DFT results

According to r2SCAN+D3(BJ), a 2D form of TiSnPtS6 (R3) (N = 3 layers) (remark: doubtful: the cells may differ in a second way, such as a distortion that only some of them made, so their differences needn't come from the stated change) has an EA of 5.70 eV.
According to PBEsol, a Ga-for-Al substitution (GaAl) (next to 6 Al and 8 Ru) in Ru3AuAl4 (Pmmm) (1 out of 16) has an electronic DOS in a window of about ±0.4 eV centered on the Fermi energy of 0.289 states/eV per atom.
At the PET-OMat-S (machine-learned potential) level, a P-for-S substitution (PS) in rock-salt PuS (1 out of 16) shows a substitution energy E_sub of 0.96 eV.
According to PBEsol, a Fe-for-vanadium substitution (Fe_V) in Zn3V2O8 (Cmce) (1 out of 4) (remark: doubtful) has a calculated largest Eg near the Fermi energy of 0.469 eV. In experiments on undoped Zn3V2O8 (Cmce), the band gap is 2.96 eV (powder, UV-vis absorption edge with integrating sphere).
According to HSE06, Ge2Sb2Se5 (Cm) has a calculated energy gap of 0.21 eV.
At the vdW-DF2 level, Rh6Zn5B(001) (Immm) (12.2 Å slab) shows an electronic DOS in a window of about ±0.2 eV centered on the Fermi energy of 0.617 states/eV per atom.
At the PBEsol level, NaLiPo2Se2S2 (F222) (remark: doubtful: the k-mesh, or the interpolation on it, may be too coarse) shows an a-axis lattice constant of 8.196 angstrom and a b-axis length of 8.221 angstrom.
According to r2SCAN, a C-for-N substitution (CN) (site 5 of 7) in Hf4Ti3N7 (R3m) (14.3% C substitution) has an a-axis lattice constant of 3.149 angstrom, a doped-site bond distance d_avg, averaged over the 6 nearest neighbours of 2.247 angstrom and a ΔV_atom/V_atom of 1.254 %.
According to r2SCAN, MoPt5 (P-62m) has an electronic DOS in a window of about ±0.2 eV centered on the Fermi energy of 1.136 states/eV per atom.
According to SOGGA, a neutral C vacancy (site 3 of 6) in Ta4NbV3C8 (Pmm2) (32-atom cell, from the pure elements) (remark: doubtful: it includes the strain energy of another functional's geometry) has an E_form of 0.15 eV.
At the HSE06 level, Mg2Y3Au3Zn(010) (Amm2) (6.5 Å slab) shows a WF of 3.21 eV.
At the LDA level, Sc8Ir4ZnIn (C2/m) shows an electronic DOS in a window of about ±0.4 eV centered on the Fermi energy of 0.681 states/eV per atom.
According to WC, TiAlIr2Co8 (P-4m2) has an electronic DOS in a window of about ±0.4 eV centered on the Fermi energy of 1.260 states/eV per atom, a spin polarisation in the vicinity of the Fermi level of -56.71 % and a highest spin moment of any atom of 1.572 μB.
At the DD-r2SCANH+SOC level, HgZn2SSe2 (P3m1) shows a calculated largest Eg near the Fermi energy of 1.099 eV and a calculated E_gap (HOMO-LUMO) of 1.099 eV.
According to PBEsol, the (11-20) surface of LuTeH (P-6m2) (3.9 Å film) has an E_vac − E_VBM of 5.52 eV.
According to HSE06, the (100) surface of ZrPt8 (I4/mmm) (8.4 Å film) has a calculated energy gap of 0.00 eV.